First-principles data

r2SCAN meta-GGA predicts that LuRh (#221) has a unit-cell parameter a of 3.333 Å. Experiment gives it a = 3.332 Å (diffraction).

r2SCAN-D4//ωB97X-D3(BJ) predicts that the gas-phase dissociative ionization e⁻ + Sn(NHMe)4 → Sn(NHMe)3 + NHMe⁺ (rearranged) + 2 e⁻ (remark: not checked against measurements) has a thermochemical reaction threshold ΔE(0 K) of 8.47 eV.

HSE06 on r2SCAN geometries gives a Ga atom (neighbours O at 1.82, 1.84, 1.85 and 1.89 Å; nearest metal Zn at 2.85 Å; 2.38 Å from the defect) at interstitial H (charge +1; as a hydroxyl; nearest metals Ga at 2.4 Å, Zn at 2.4 Å, Ga at 2.6 Å, In at 2.9 Å and Ga at 3.1 Å) in amorphous oxide with a metal composition of In:Ga:Zn = 1:3:6 (remark: such values missed their lab check; a learned potential made the glass) a nuclear quadrupole coupling constant C_Q of ⁷¹Ga of 16.8 MHz and an asymmetry parameter η of the electric field gradient tensor of 0.63.

HSE06 (relaxed in HSE06) gives nitrogen incorporated in place of oxygen in an amorphous oxide of In, Ga and Zn in the atomic ratio 4:2:3 (mean of the values at the individual sites) (remark: a learned potential made the glass; not checked against measurements, and a related check on crystals missed) a (+1/0) defect level below the bottom of the conduction band of 0.78 eV, a (0/-1) defect level below the bottom of the conduction band of 0.74 eV, a (+1/-1) defect level above the top of the valence band of 1.49 eV, a (+1/0) defect level above the top of the valence band of 1.48 eV and a (0/-1) defect level above the top of the valence band of 1.52 eV.

r2SCAN meta-GGA gives an extra Ag atom in amorphous Ti37Al27C36 (relaxed from the largest voids, mean over sites) (remark: a learned potential made the glass) a magnetic moment of Ag at rest (not at a saddle point) of 0.0 μB and a dNN of Ag at its relaxed site of 2.40 Å.

HSE06 on r2SCAN geometries gives an In atom (bonded to 5 O; 3.76 Å from the defect) at an O vacancy holding one H (charge +1; as H on metal; the missing O was bonded to 2 In and 2 Zn; nearest metals Zn at 2.2 Å, In at 2.2 Å, Zn at 2.6 Å, Zn at 2.6 Å and In at 2.7 Å) in amorphous oxide with a metal composition of In:Ga:Zn = 5:1:6 (remark: such values missed their lab check, which had only other elements; a learned potential made the glass) a ¹¹⁵In quadrupole coupling C_Q (eQV_zz/h) of 168 MHz.

r2SCAN + Landauer transport predicts that the (311) twin boundary in the C54 phase of TiSi2 (with a the shortest axis and c the longest) (remark: this method missed its lab check on pure metals' clean boundaries) has a specific resistance of 1.80 fΩ m², an average electron reflection coefficient of 54.5 % and a specific Landauer conductance (per unit area) of 0.3020 ×10¹⁵ S/m².

r2SCAN+rVV10 gives one Ar atom on free-standing pristine monolayer InSe (in its physisorption well) an absolute height relative to the sheet midplane of 5.88 Å, a QTAIM charge of Ar of -0.01 e, a shortest guest–sheet Ar–Se distance of 3.93 Å, a shortest guest–sheet Ar–In distance of 4.48 Å, a maximum atomic displacement in the sheet of 0.01 Å and a magnetic moment from the integrated net spin density of 0.00 μB.

HSE06+rVV10 on r2SCAN+rVV10 geometries gives Al on free-standing pristine graphene under +2% biaxial strain (tensile) (remark: the same calculation in r2SCAN+rVV10 missed its lab check; may not be converged) an adsorption energy at the most stable site, relative to the isolated atom (positive = bound) of 1.30 eV and an ETS (through-sheet penetration, free atom = 0) of 7.43 eV.

HSE06 (partly with r2SCAN force constants) + T-matrix and Boltzmann transport predicts that La at the B position (La_B) in zinc-blende boron nitride (defect conc. 1E20/cm³, charge 0) (remark: the same calculation in r2SCAN missed its lab check; from a small supercell, whose images affect the defect strongly) has a lattice thermal conductivity at room temperature with defect scattering from the mass difference only of 341 W/(m K) and a phonon thermal conductivity at room temperature with defect-induced force-constant changes but no mass difference of 351 W/(m K).

rev-vdW-DF2 gives F adlayer on the mixed Al/Ir-terminated IrAl(110) surface (slab cell with a surface area of 1.02 nm²) (remark: not checked against measurements; the surface itself rearranges; may be far too high, as forms that rebuild the surface were set aside) an integral formation energy per adsorbate at 11.7 nm⁻², referred to gaseous F2 of -3.44 eV and an integral formation energy per adsorbate at 13.7 nm⁻², referred to gaseous F2 of -3.45 eV.

PBEsol (partly with r2SCAN force constants) + T-matrix and Boltzmann transport predicts that Ba on Al's site in alpha-Al2O3 (R-3c) (charge -1, Ba relaxed off the site, no free-carrier scattering, 1e20 defects/cm³, averaged over directions) (remark: the same calculation in r2SCAN missed its lab check on dopants that give free carriers; the defect's scattering is probably a little low) has a lattice thermal conductivity κL at 200 K of 37.4 W/(m K), a lattice thermal conductivity κL at 400 K of 18.5 W/(m K) and a lattice thermal conductivity κL at 600 K of 13.0 W/(m K).

r2SCAN on HSE06 geometries gives a H interstitial defect (H_i) in ordered Hf0.5Zr0.5O2 (#7) (polar orthorhombic phase, Hf and Zr in alternate (001) planes, charge 0, spin 1/2, about C1 symmetry, nucleus: O with 2 Hf at 2.12 to 2.27 Å and 2 Zr at 2.14 to 2.22 Å, 2.22 Å from the atom with the most spin) (remark: this charge is never the stable one; the sign means little, as η is near 1) a CQ(¹⁷O) of -1.14 MHz.

DD-PBE0 on HSE06 geometries gives an aluminum–nitrogen divacancy (V_Al–V_N) in aluminum nitride (charge +3, spin 3/2, about Cs symmetry, nucleus: Al with 4 N at 1.87 to 1.88 Å, 1.88 Å from the atom with the most spin, mean of 2 alike) (remark: a state with opposed spins is lower; the ground state is unsure) an e²qQ/h of ²⁷Al of -2.39 MHz and a spin density integrated over the atom's Voronoi cell of 0.002 electrons.

LAK on r2SCAN geometries gives a Ga atom (bonded to 4 O; 3.52 Å from the defect) at an O vacancy holding one H (charge +1; as H on metal; the missing O was bonded to 3 In and 1 Ga; nearest metals Ga at 1.9 Å, In at 2.5 Å, In at 2.5 Å, In at 2.6 Å and Ga at 3.3 Å) in amorphous InGaZnO4 of low density (5.53 g/cm³) (remark: such values missed their lab check; a learned potential made the glass) a nuclear quadrupole coupling constant C_Q of ⁷¹Ga of -18.2 MHz.

r2SCAN meta-GGA predicts that Ru adatom on Si-terminated CoSi2(111) (fluorite structure), one per surface cell (cleaved so that the top layer lies 0.77 Å above the next layer, (Co), surface cell of 147 Å²) (remark: not checked against measurements) has a fraction of reflected electrons with conserved in-plane wavevector of 0.58 and an interband reflection fraction for electrons of 0.46.